First-principles data

compound	symmetry	system	observed	functional	remark	result
Ni7Sb2Ta3 (001) surface	P-4m2	no spin	-	r2SCAN	-	E_surf 0.2 J/m^2
Au4NiPd4Ta	Amm2	-	-	r2SCAN	-	V/N 16 Å^3/atom
GaMoO4	C2/m	-	-	r2SCAN	-	V/N 12 Å^3/atom
Ti3GaGe2Sb2Te	P-4m2	-	-	r2SCAN	-	ΔH_f -0.5 eV per atom
InO24P6Sb3	Pc	-	-	HSE06	-	magnetic moment per atom 0.0 μB per atom
HfO6Pb2	Pbcn	element: O	-	r2SCAN	-	formation energy of a surface O vacancy -0.30 eV
As4CoO32Pr8V3	I-42m	-	-	r2SCAN	-	density ρ 5.08 g/cc; energy relative to competing phases 23 meV per atom
Ca6Lu2O9	P-3m1	-	-	HSE06	-	calculated energy gap 5.2 eV
Hf15SiTaTi47	Pm	-	-	r2SCAN	-	ΔH_f 0.0 eV per atom
kesterite copper zinc silicon sulfide	I-4	-	-	r2SCAN	-	ΔH_f -0.7 eV per atom
Ca3CrN3	Cmcm	-	-	r2SCAN	-	magnetic moment per atom 0.0 μB per atom
Al3VZr2	R-3m	-	-	r²SCAN, harmonic	-	min ω_opt(Γ) (r2SCAN, < 0 if imaginary) 161 cm⁻¹; highest zone-centre mode frequency from r²SCAN, neglecting LO–TO splitting 464 cm⁻¹; lowest wavenumber of the cell-doubling phonons calculated with r2SCAN (negative if imaginary) 120 cm⁻¹; r²SCAN minimum phonon frequency (negative if imaginary, otherwise set to 0) 0 cm⁻¹; r²SCAN maximum phonon frequency ω_max 464 cm⁻¹; mean vibrational frequency from the r²SCAN functional 227 cm⁻¹
MoS2Se2W (11-28) surface	P-6m2	-	-	r²SCAN+rVV10	-	E_surf 1.2 J/m^2
C6NaNb9S6 (0001) surface	P-31m	-	-	r2SCAN	-	workfunction 3.0 eV
Bi11InPd6	Pmm2	-	-	r2SCAN	-	bulk elastic modulus 81 GPa
Mn3O14P4Sr	P21/c	-	-	r²SCAN+U	the magnetic order is undecided	maximum atomic magnetic moment μ_max 4.28 μ_B; volume magnetization μ_0M 0.22 T; magnetic energy difference ΔE = E_other − E_FM (lowest-energy other order) -3 meV per magnetic atom
Cs4H10Mg3	I4/mmm	-	-	r²SCAN+rVV10	-	calculated energy gap 3.0 eV
Y3Bi5O12	I213	-	-	r²SCAN+U	-	shear modulus 36 GPa; elastic modulus 92 GPa
VSbO5	P212121	-	-	r2SCAN	-	shear modulus 47 GPa; elastic modulus 115 GPa
Li2Nd2Ge3	Cmcm	(112) surface	-	r2SCAN	-	workfunction 3.5 eV
Sc3IrV4O16	C2/m	-	-	r²SCAN+U	-	V/N 13 Å^3/atom
Sb3SnTi4	P63/mmc	-	-	r2SCAN	-	shear modulus 48 GPa; elastic modulus 123 GPa
RhIn	P4/mmm	-	RhIn (Pm-3m): volume = 16.32 Å³/atom (diffraction)	r²SCAN+rVV10	-	V/N 16 Å^3/atom
GdFeIn12Se21	P1	-	-	r²SCAN+rVV10	-	density ρ 5.85 g/cc; energy relative to competing phases 37 meV per atom; cohesive energy (E_coh) 3.51 eV per atom
CaO6RhTe (0001) surface	P312	-	-	r2SCAN	-	E_ad of H2O on a metal(loid) cation -1.19 eV; E_ad of NH3 on a metal(loid) cation -1.08 eV; adsorption energy difference (H2O minus NH3) at a metal or metalloid cation site -0.11 eV
Cu2K4STe2	C2/c	-	-	r²SCANh	-	V/N 35 Å^3/atom
FeTi2O5 (iron dititanate)	Cmcm	-	-	r2SCAN	-	calculated energy gap 0.5 eV
AlPt2 (013) surface	Pnma	-	-	r2SCAN	-	workfunction 5.1 eV
Ni3CuZn4	I4/mmm	(101) surface	-	the study of adsorption in HSE06 (starting from r²SCAN's structures)	on one of two sides that nearly tie	energy of adsorption of CH3 from the Heyd–Scuseria–Ernzerhof (HSE06) functional 0.82 eV; HSE06-calculated ΔE_H* − ΔE_CH3* -1.46 eV
CuO5SeTh2Y	P4/nmm	-	-	r2SCAN	-	V/N 15 Å^3/atom
AlCuLi2S5Si	C2221	-	-	HSE06	-	calculated lowest direct bandgap 2.91 eV; density ρ 2.55 g/cc
As3O15Ta2V	P-1	-	-	r²SCAN+D4	-	ΔH_f -2.1 eV per atom